DFT results

compound & space group & system & functional & remark & computed direct band gap [eV] & experiment \\
\hline
low-temperature germanium disulfide & No. 43 & - & rev-vdW-DF2 & - & 2.27 & - \\
rock salt sodium hydride & - & - & r2SCAN0 & - & 6.94 & - \\
α-cesium chloride & No. 221 & - & GGA-PBE & - & 5.01 & band gap = 8.3 eV (CsCl type, mostly low-temperature values) \\
marcasite-type osmium diantimonide & - & r2SCAN-optimized structure & PBEsol-1/2 & - & 0.76 & - \\
Tb3Fe5O12 & Ia-3d & - & r2SCANh & 4f levels left out & 2.85 & - \\
hauerite (manganese disulfide) & - & - & HSE & - & 2.52 & - \\
Na$_{3}$Sn$_{2}$ClF$_{6}$ & No. 167 & r2SCAN-optimized structure & PBEsol-1/2 & - & 4.98 & - \\
orthorhombic perovskite lanthanum gallate & - & - & r²SCAN & - & 4.43 & band gap = 4.4 eV \\